First-principles data

formula	space group	system	method	valence band maximum below the vacuum level [eV]	expt.
BeZn2S2Se	Imm2	(010)-oriented surface, thickness t = 5.6 Å	GGA-PBEsol	5.69	-
WMoS4	-	sheet	GGA-PBEsol	5.86	-
GeTiO3	-	free-standing 2D crystal	r²SCAN	6.04	-
Na3ClI2	P-3m1	(11-20)-oriented surface, thickness t = 8.8 Å	rVV10	5.86	-
beta-CsCl	-	(001)-oriented surface, thickness t = 10.6 Å	GGA-PBE	5.77	CsCl (Pm-3m): ionisation energy = 7.71 eV (photoelectric threshold)
Ga4AlP2As3	I-4m2	(100) surface, 3.9 Å film	LDA	5.53	-
GeSi3	R3m	(11-20) surface, 15.5 Å film, hydrogen-capped	GGA-PBE	4.51	-
SrCu2O3	Cmmm	(100)-oriented surface, thickness t = 7.8 Å	GGA-PBEsol	4.30	-
Ga2AlP2As	P3m1	(11-20)-oriented surface, thickness t = 4.0 Å	HSE06@PBE	6.05	-
HfZrO4	P21/m	(010) surface, 5.4 Å film	GGA-PBEsol	6.61	-
Ca2NH	P-3m1	(11-20)-oriented surface, thickness t = 3.5 Å	HSE06	1.92	-
rutile SnO2	P42/mnm	(001) surface, 9.6 Å film	vdW-DF-cx	6.67	SnO2 (rutile, P42/mnm): ionisation energy = 8.5 eV
Li3PS4	I-42m	(100)-oriented surface, thickness t = 11.1 Å	GGA-PBEsol	5.72	-
SiO2	C2221	(110)-oriented surface, thickness t = 4.4 Å	HSE06@PBE	9.73	SiO2 (amorphous): ionisation energy = 9.4 eV
hexagonal La2O3	-	(0001)-oriented surface, thickness t = 12.4 Å	GGA-PBE	5.56	-
AlTaO4	C2/m	(100)-oriented surface, thickness t = 17.4 Å	LDA	7.94	-
clinoenstatite-type MgGeO3	-	(001)-oriented surface, thickness t = 5.1 Å	vdW-DF2	6.83	-
InGaP2	P3m1	(11-20)-oriented surface, thickness t = 4.0 Å	LAK	5.94	-
Ga2AlBAs4	P3m1	(11-20)-oriented surface, thickness t = 3.8 Å	GGA-PBEsol	5.32	-
B1 PbTe	-	(001)-oriented surface, thickness t = 9.6 Å	GGA-PBE	4.45	PbTe (Fm-3m): ionisation energy = 5 eV (photoemission threshold)
Cd2SeTe	P3m1	(11-20)-oriented surface, thickness t = 4.5 Å	r²SCAN	5.98	-
Y2Si3N4O3 melilite	-	(100)-oriented surface, thickness t = 7.6 Å	LAK	4.52	-
FeAlF5	Immm	(100)-oriented surface, thickness t = 7.2 Å	GGA-PBEsol	4.51	-
3R-WS2	R3m	sheet, 1 layer	HSE06@PBE	5.89	WS2 (R3m): ionisation energy = 5.74 eV (film, 1 layer)